First-principles data

crystal	symmetry	system	observed	functional	remark	result
FeTaO4	F222	-	FeTaO4 (P42/mnm): ordered moment 2.96 μB (for Fe, 77 K)	AM05	-	largest spin moment on one atom 3.705 μB
rhombohedral Cd<sub>2</sub>YSbO<sub>6</sub>	R3	+2.25% shear strain between [0001] and [11-20]	-	MACE-MPA-0 (machine-learned potential)	-	lowest optical phonon at the zone centre (negative if imaginary) 80.15 cm⁻¹
tetragonal Ga<sub>2</sub>AgNaS<sub>4</sub>	I-4	-	-	HSE06	-	lattice constant a 5.980 Å; density 3.678 g/cm³; mean distance to the nearest neighbour 2.377 Å
rhombohedral Zn<sub>3</sub>PbSe<sub>3</sub>Te	R3m	-	-	r2SCAN+rVV10	-	volume 27.3 Å³/atom
triclinic CuYNa<sub>2</sub>I<sub>5</sub>Br	P1	-	-	HSE06	-	density 4.003 g/cm³; mean distance to the nearest neighbour 2.754 Å; lattice constant a 7.671 Å; lattice constant b 7.684 Å; lattice constant c 8.518 Å; mean distance from the Cu site to its 3 nearest neighbours 2.568 Å
tetragonal VCu<sub>2</sub>AgSe<sub>4</sub>	P-42m	-	-	r2SCAN	-	lowest optical phonon at the zone centre (negative if imaginary) 53.47 cm⁻¹
Na4Cd2S2TeSe	Cm	-	-	r2SCAN	-	static dielectric constant 11.4
tetragonal BeSe	P4<sub>2</sub>/mnm	-2% uniaxial strain along [001]	-	PBEsol	-	volume 17.6 Å³/atom
tetragonal SnMnBa	P4/nmm	-	-	r2SCAN	doubtful: it includes the strain energy of another functional's geometry	formation energy -0.55 eV/atom
vacancy-ordered double perovskite PtRb<sub>2</sub>I<sub>6</sub>	-	-	volume 39.20 Å³/atom (diffraction)	rev-vdW-DF2	-	volume 38.9 Å³/atom
monoclinic GaAcLi<sub>2</sub>Se<sub>3</sub>S	Cm	-	-	HSE06	-	electron effective mass 0.45 m_e
cubic ZnTe	F-43m	+4.5% shear strain between [110] and [001]	unstrained ZnTe (F-43m): electronic permittivity 7.28 (300 K); unstrained ZnTe (zincblende, F-43m): refractive index 2.8 (at 1030 nm)	PBEsol	doubtful	mean electronic relative permittivity 9.163; long-wavelength refractive index (mean over directions) 3.027
cubic PdYAs	F-43m	on the lattice of YPdSb	-	HSE06	-	computed smallest direct gap 0.214 eV
monoclinic Ag<sub>2</sub>Au	C2/m	-	-	EAM (force field)	-	lowest optical phonon at the zone centre (negative if imaginary) 58.45 cm⁻¹
cubic PtCuMnSc	F-43m	-	-	WC	-	density of states within about 0.2 eV of the Fermi level 0.640 states/eV per atom; mean Fermi velocity 5.024 10⁵ m/s; spin polarisation near the Fermi level -12.35 %; largest spin moment on one atom 3.852 μB
monoclinic BaSiS<sub>3</sub>	C2/m	-	-	PBEsol	-	shear modulus (Hill average) 15.02 GPa; Young's modulus (Hill average) 39.38 GPa; Poisson's ratio (Hill average) 0.311; longitudinal speed of sound in a polycrystal 3.908 km/s; transverse speed of sound in a polycrystal 2.048 km/s